Simulation summary

PBE run on CdPbSSe (space group P3m1) finished: formation enthalpy = -0.49 eV per atom
PBEsol run on HfGe₂SiO₈ (space group No. 6) finished: average electron effective mass = 0.40 m₀
HSEsol run on ScTeCl, sheet, uniaxial ε = +2% along the shortest lattice translation finished: EA = 4.66 eV
MACE-MPA-0 (machine-learned potential) run on NbTaO₅ (space group No. 6), -1.5% uniaxial strain parallel to [100] finished: V/N = 14.3 A^3/atom
SevenNet-l3i5 (machine-learned potential) run on AsZrN₂Cl (space group No. 119) finished: V/N = 16.7 A^3/atom
GW (G0W0 from LDA) run on WS2 (space group P63/mmc), at 2 GPa finished: theoretical band gap = 1.13 eV [experiment: WS2 (2H, P63/mmc) at ambient pressure: band gap = 1.35 eV]
PBEsol run on CdPtInPb (space group F-43m) finished: formation enthalpy = 0.06 eV per atom
PBE run on Hf2TiN3 (space group P-3m1), +1.5% biaxial strain in the (0001) plane finished: strain perpendicular to the (0001) plane = -1.155 %
PBE+D3(BJ) run on Sb₂Te₃ (antimony telluride) (space group No. 166), under an applied pressure of 6 GPa (remark: without LO-TO splitting) finished: maximum zone-center phonon frequency (no LO-TO splitting) = 182 cm-1 [experiment: Sb2Te3 (R-3m) at ambient pressure: highest zone-centre phonon = 166.4 cm⁻¹ (Raman)]
PBEsol run on ferroelectric LiTaO3 (space group R3c) (remark: without LO-TO splitting) finished: maximum zone-center phonon frequency (no LO-TO splitting) = 903 cm-1
PBE+U run on MgCoO2 (space group R3m) (remark: not the ground state) finished: magnetization M = 0.75 μB/atom
optB88-vdW run on SnGe3Te4 (space group Pm) finished: theoretical band gap = 0.27 eV
optB88-vdW run on NbWTe4 (space group P-6m2), -2% biaxial strain in the (0001) plane finished: DOS within ~0.2 eV of E_F = 0.653 states/eV per atom
PBEsol run on VCr₂As₂I₂ (space group No. 12), +2.4% uniaxial strain parallel to [001] (remark: doubtful) finished: DOS within ~0.2 eV of E_F = 0.346 states/eV per atom, spin polarization near E_F = 50.61 %
PBE run on Hg₃Ta (space group No. 221) finished: V/N = 20.4 A^3/atom
PBE run on AlInCu₂Fe₂ (space group No. 187), under an applied pressure of 2.5 GPa finished: V/N = 13.7 A^3/atom
LDA run on MoTaSe₄ (space group No. 6) finished: DOS within ~0.2 eV of E_F = 0.553 states/eV per atom
PBE run on GeSiO₄ (space group No. 65), -1.6% uniaxial strain parallel to [100] finished: harmonic average of the effective mass of holes over crystal directions = 1.265 m₀
PBE+D3(BJ) run on Ga₂In₂N₃As (space group No. 156), under an applied pressure of 2 GPa (remark: doubtful: the k-mesh, or the interpolation on it, may be too coarse) finished: DOS within ~0.2 eV of E_F = 0.217 states/eV per atom
PBEsol run on Ga₂BP₃ (space group No. 156) finished: isotropic aggregate V_S = 4.085 km s⁻¹, elastic-constant Debye temperature T_D = 522.4 K
MS2 run on Co₂NiSe₄ (space group No. 227), lattice parameters set to NiCo₂S₄ values finished: DOS within ~0.4 eV of E_F = 0.334 states/eV per atom
r²SCAN run on Nb₂Ta₂CN₃ (space group No. 123), under an applied pressure of 2 GPa finished: relative volume change = -0.590 %
HSE06+D3(BJ) run on WSTe (space group Pm) (remark: doubtful: it includes the strain energy of another functional's geometry) finished: total energy with respect to the R3m configuration with 40% unlike-atom pairs = -39.89 meV/atom
PBE run on WZrN₂ (space group No. 164) finished: DOS within ~0.2 eV of E_F = 0.290 states/eV per atom
PBE run on MoTi₄C₅ (space group No. 166), +0.5% uniaxial strain parallel to [0001] finished: mean transverse normal strain = -0.111 %
PBEsol run on HgZn3Se4 (space group Cm) finished: average electron effective mass = 0.06 m₀
TPSS run on SnGeSb4Se8 (space group Cm) finished: theoretical lowest direct bandgap = 0.318 eV
PBEsol run on SnHfO₄ (space group No. 65) finished: V/N = 12.4 A^3/atom
r²SCAN run on MnGa4 (space group Im-3m), +2.4% biaxial strain in the (001) plane finished: magnetization M = 0.00 μB/atom
SevenNet-l3i5 (machine-learned potential) run on MgCdZnTe3 (space group P3m1), -0.5% biaxial strain in the (0001) plane finished: V/N = 33.2 A^3/atom
PBE run on NbTaN₂ (space group No. 123) finished: DOS within ~0.2 eV of E_F = 0.414 states/eV per atom, mean Fermi velocity ⟨v_F⟩ = 8.416 10⁵ m/s, polycrystalline shear modulus in the Voigt-Reuss-Hill approximation = 121.4 GPa, Hill-averaged Young's modulus = 323.4 GPa, C11 = 476.5 GPa, C12 = 336.1 GPa
PET-OMat-S (machine-learned potential) run on CrAgCs₂Cl₆ (space group No. 164) finished: formation enthalpy = -1.57 eV per atom